Calculated properties

When Al (Fm-3m) at ambient pressure is measured, the bulk modulus is 75 GPa (293 K). Within PET-OMAD-S (machine-learned potential), Al (Fm-3m) (at 12 GPa) is found to have a B0 of 124 GPa.

Measurements on Y (P63/mmc) find a bulk modulus of 41 GPa (293 K, adiabatic). Within MEAM (force field), hexagonal close-packed yttrium is found to have a B0 of 45 GPa.

MoHfCP (#156) was studied in DFT (PBEsol), where its B0 equals 221 GPa.

Within PET-OMAD-S (machine-learned potential), CuAu-ordered InGaSb2 (P-4m2) is found to have a B0 of 43 GPa.

Within DFT (PBEsol), AlIn2Sb3 (#119) is found to have a B0 of 46 GPa.

In experiments on unstrained Mg2Si (Fm-3m), the bulk modulus is 55 GPa. Within DFT (PBEsol), Mg2Si (Fm-3m) (-1.6% uniaxial strain along [111]) is found to have a B0 of 58 GPa.

cadmium chloride (#58) (constrained to the CaCl2 lattice) was studied in PET-OMAD-S (machine-learned potential), where its B0 equals 16 GPa.

Pb2BaP2 (#164) was studied in DFT-LDA, where its B0 equals 43 GPa.